Calculated properties

Hg2TeS [R-3m] was studied in revPBE (remark: doubtful), where its mean Fermi velocity ⟨vF⟩ equals 7.315 10⁵ m/s.
Within rVV10, GeBi2Te4 [R-3m] (at 8 GPa) is found to have an a-axis length of 4.229 Å, a length of lattice vector c of 39.72 Å, a density of 8.108 g/cm³, a nearest-neighbor distance averaged over all atoms of 2.984 Å, a minimum first-shell distance around Ge of 2.925 Å and a distance from Ge to its farthest first-shell neighbor of 2.925 Å. In experiments on GeBi2Te4 (trigonal, R-3m) at ambient pressure, a = 4.323 Å and the density is 7.512 g/cm³ (X-ray density).
Within PBE, a sheet of ZrPtSe4 is found to have a CBM depth below vacuum of 4.67 eV.
wurtzite CdSe [P63mc] was studied in LDA, where its elastic constant C33 equals 90.52 GPa, its elastic constant C44 equals 13.73 GPa, its ν_VRH equals 0.369, its vL (polycrystal) equals 3.661 km/s, its transverse wave speed cT in a polycrystalline solid equals 1.669 km/s and its Debye temperature derived from elastic moduli equals 185.4 K. In experiments on CdSe (P63mc), the C33 is 83.6 GPa (hexagonal, single crystal, constant electric field), the C44 is 13.15 GPa (single crystal, 298 K), the Poisson's ratio is 0.37, the longitudinal speed of sound is 3.68 km/s (polycrystal, 295 K, ultrasonic pulse-echo), the transverse speed of sound is 1540 m/s, or 1.54 km/s (hexagonal, class 6mm, piezoelectrically stiffened shear mode v4D) and the Debye temperature is 181 K.